DFT results

At the PET-MAD-S 1.6 (machine-learned potential) level, Si4GeC3 (space group P-43m, no. 215) (-1% biaxial strain in the (001) plane) shows a volume per atom of 12.4 A^3/atom.

According to rVV10, SnPtS2Se2 (space group P3m1, no. 156) has a G_Hill of 22.12 GPa, an isotropic Young's modulus in the Voigt–Reuss–Hill (VRH) scheme of 56.83 GPa, an elastic constant C11 of 132.3 GPa, an elastic constant C12 of 43.70 GPa, an elastic constant C13 of 26.95 GPa and an elastic constant C33 of 33.72 GPa.

According to SevenNet-0 (machine-learned potential), TaWMo2 (space group Fm-3m, no. 225) has a bulk modulus K of 253 GPa.

As measured, SiC (P3m1) has a volume of 10.34 Å³/atom (diffraction). At the MEAM (force field) level, 15R-silicon carbide shows a volume per atom of 10.4 A^3/atom.

When unstrained Ge3Bi2Te6 (R3m) is measured, the volume is 28.37 Å³/atom (diffraction). At the r2SCAN+rVV10 level, Ge3Bi2Te6 (space group R3m, no. 160) (+0.5% biaxial strain in the (0001) plane) shows a volume per atom of 30.7 A^3/atom.

At the r2SCAN+rVV10 level, zinc metastannate (space group R3m, no. 160) (+2.4% biaxial strain in the (0001) plane) shows a volume per atom of 12.0 A^3/atom.

At the PW91 level, an ultrathin sheet of InSbTe3 (+2% uniaxial strain along a shortest lattice vector) shows a calculated minimum direct band gap of 1.048 eV.

According to PBE, tungsten disilicide (space group Fm-3m, no. 225) has a density of electronic states g(E) within roughly 0.2 eV on either side of the Fermi level of 0.772 states/eV per atom and an energy per atom referenced to the P6222 structure of 791.8 meV per atom.

According to PBEsol, TlScF4 (space group P4/mmm) (+2% uniaxial strain along [001]) has a volume per atom of 17.9 A^3/atom.

According to LDA, CdZn2S3 (space group P3m1) (-1.2% biaxial strain in the (0001) plane) has an E_strained − E_unstrained of 2.600 meV per atom and a half-trace of the in-plane stress tensor (compression negative) of -1.698 GPa.

According to PBEsol, TaCo6Ge6 (space group P6/mmm) has a ρ_calc of 9.852 g cm⁻³, a mean nearest-neighbour distance of 2.425 Å, a lattice parameter a of 4.960 Å, a cell length c of 7.677 Å and an average distance from the Ta site to its 20 nearest neighbors of 2.995 Å.

Experiment gives LiFeO2 (cubic, Fm-3m) a formation enthalpy of -1.993 eV/atom (298 K). According to r2SCAN+rVV10, lithium iron(III) oxide (space group R3m, no. 160) (remark: not the ground state; doubtful: it includes the strain energy of another functional's geometry) has an E_form of -1.86 eV per atom.